First-principles data

r²SCAN gives Au2Zn in No. 139 a calculated band gap of 0.00 eV. r²SCAN predicts that Li7Cr2O6F3 in No. 12 has a magnetic moment of 0.00 μB per atom. r²SCAN gives SrCaSb in I4/mmm a magnetic moment of 0.00 μB per atom. GGA-PBEsol gives CaInSn2 in No. 123 a density of 6.39 g/cm³ and a states at Fermi level of 0.55 per eV per atom. PBEsol, quasi-harmonic to first order gives La7Lu in No. 194 a mean linear thermal expansion from 300 to 1000 K by PBEsol of 8.4 10⁻⁶/K, a mean linear thermal expansion at 300 K by PBEsol of 7.8 10⁻⁶/K, a mean Grüneisen parameter at 300 K by PBEsol of 0.53 and a thermal pressure coefficient at 300 K by PBEsol of 0.69 MPa/K. r²SCAN predicts that Na2PdO3 in C2/m has a density of 5.03 g/cm³, an energy above competing phases of -119 meV/atom and a cohesive energy of 3.71 eV/atom. In experiments on Na2PdO3 (hexagonal, α-NaFeO2 type, R-3m), the density is 4.92 g/cm³ (X-ray density, X-ray diffraction). r2SCAN+rVV10 predicts that Na2LiNbS4 in I-4 has a volume of 25.1 Å³ per atom. r²SCAN gives LiLa4Y in No. 194 a density of 5.07 g/cm³, a cohesive energy of 3.53 eV/atom and a states at Fermi level of 0.769 per eV per atom. r²SCAN gives KHBr4 in No. 8 a density of 3.31 g/cm³ and a cohesive energy of 2.17 eV/atom. r2SCAN+rVV10 predicts that AuScGe2Se4 in No. 139 has a formation energy of -0.59 eV per atom. r²SCAN predicts that RbScAs2O7 in P21/c has a volume of 16.1 Å³ per atom. When it is measured, the volume is 15.93 Å³/atom (293 K, diffraction). r2SCAN+rVV10 gives Tl3PO4 in Imm2 a bulk modulus of 40 GPa. r2SCAN, of the electrons alone, at long wavelengths predicts that Sr(ClO2)2 in No. 68 has a birefringence of 0.086 and a refractive index of 1.708. r²SCAN gives NpIr2Si2 in No. 129 a formation energy of -1.03 eV per atom. r²SCAN predicts that Na8Pd3As in No. 166 has a mean ε2 of the transitions between bands from 800 to 2500 nm of 20.0, a mean absorption of a small sphere in water from 700 to 1350 nm of 13.2 μm² per μm³ and a mean absorption of a small sphere in water from 400 to 700 nm of 30.7 μm² per μm³. GW (G0W0@r2SCAN) gives P4O6S4 in No. 120 (start: r²SCAN) a calculated band gap of 6.87 eV. GGA-PBEsol gives Zr2PbC MAX phase a rise of the phonon-limited resistivity with temperature at 300 K of 0.38 % per K. r2SCAN+rVV10 gives GeS4 in No. 141 a density of 2.50 g/cm³ and a cohesive energy of 3.34 eV/atom. r²SCAN predicts that AcAgPo2 in No. 14 has a formation energy of -1.02 eV per atom. r²SCAN gives GeOs2AsS2 in No. 8 a formation energy of -0.33 eV per atom. r²SCAN gives the (10-11) CaLa4Ti4O15 surface in No. 165 a surface energy of 1.22 J/m². r²SCAN gives YCu3Al2 in No. 65 a magnetic moment of 0.00 μB per atom. r2SCAN, with a core hole predicts that K3CuMo2O8 in No. 14 (element: O) has a mean O 1s binding energy with a core hole of 530.44 eV and a range of the O 1s binding energies over the sites of 0.65 eV. PBEsol, from the optical spectrum gives SrNi2Ge2 in No. 139 (wavelength: 532, thickness: 10) a plasma energy of the free electrons of 5.17 eV.